Calculated properties

formula, symmetry, theory, volume [Å³/atom], experimental value
Hf6OsBi2, "P-62m, no. 189", DFT-r2SCAN, 21.9, -
orthorhombic inverse perovskite Ca3SiO, "Pnma, no. 62", DFT-HSE06, 20.9, volume 20.98 Å³/atom (diffraction)
WSe4, Cm, r²SCAN+D4, 24.3, -
RhO(OH) (rhodium(III) oxide hydroxide), "R3m, no. 160", r²SCAN+rVV10, 9.2, -
LiRh, "Pm-3m, no. 221", DFT-r2SCAN, 12.0, -
AgO (silver monoxide), "P21/c, no. 14", DFT-r2SCAN, 13.5, volume 13.33 Å³/atom (diffraction)
AgSn4As4P, "R-3m, no. 166", r²SCAN+rVV10, 22.1, -
ZrGe (zirconium monogermanide), "Fm-3m, no. 225", DFT-r2SCAN, 20.5, -
Sn2Sb2Te5, "P-3m1, no. 164", optB86b-vdW, 32.4, -
KNa2MgP, "P4/nmm, no. 129", r²SCAN+rVV10, 29.8, -
LiHg2SbF6, "P1, no. 1", DFT-r2SCAN, 17.9, -
Li2BaBi2, "P4/nmm, no. 129", DFT-r2SCAN, 28.4, -
SrCaSe2S2, F222, HSE06+D3, 23.1, -
Na4BaTe2, Pm, r²SCAN+rVV10, 37.2, -
PdBrF, "P2/c, no. 13", optB86b-vdW, 20.6, -
RaGaSiH, "P3m1, no. 156", DFT-r2SCAN, 22.1, -